| crystal | symmetry | case | functional | remark | result | lab value |
|---|---|---|---|---|---|---|
| monoclinic ordered Ta$_{0.5}$Nb$_{1.5}$VC$_3$ | #12 | -0.8% uniaxial deformation along [010] | DFT-PBEsol | - | density of states within about 0.4 eV of the Fermi level 0.422 states/eV per atom; energy relative to the unstrained cell 1.094 meV/atom; uniaxial stress, positive in tension -4.141 GPa | - |
| wurtzite indium monophosphide | #186 | -0.8% uniaxial deformation along [1$\bar{1}$00] | Vashishta (force field) | without LO-TO splitting | top optical phonon 359 cm-1 | unstrained InP (zincblende, F-43m): highest zone-centre phonon 308.2 cm⁻¹ (4.2 K, quoted from earlier work) |